First-principles data

Q: What does r²SCAN give for rock-salt KBr in Fm-3m?
A: The computed bandgap is 5.02 eV.
In experiments on KBr (Fm-3m), the band gap is 7.5 eV.

Task: estimate the r²SCAN result for TaSi5C6 in P3m1, no. 156 (-1.6% isotropic strain within the (11-20) plane).
Answer: computed bandgap 0.00 eV

Task: estimate the rSCAN result for ZrTi2Si2Ge in Cmmm (+1.5% uniaxial strain along [100]).
Answer: computed bandgap 0.00 eV

Q: What does HSE06@PBE give for CdZnSSe in R3m, no. 160?
A: The computed bandgap is 2.14 eV.
Experiment gives Cd0.5Zn0.5S0.5Se0.5 (wurtzite, P63mc) a band gap of 2.45 eV (film, 300 K, optical transmission).

Q: What does rSCAN give for Fe6CoPtNi2 in P4mm, no. 99?
A: The computed bandgap is 0.00 eV.

Q: What does GW (G0W0 from PBE) give for GaN?
A: The computed bandgap is 2.62 eV.
In the lab, it shows a band gap of 3.44 eV (2H, direct).

Q: What does AM05 give for K2NaBiF6 in P4/mmm?
A: The computed bandgap is 3.37 eV.

Q: What does PW91 give for an ultrathin sheet of TaWS2Se2?
A: The computed bandgap is 0.00 eV.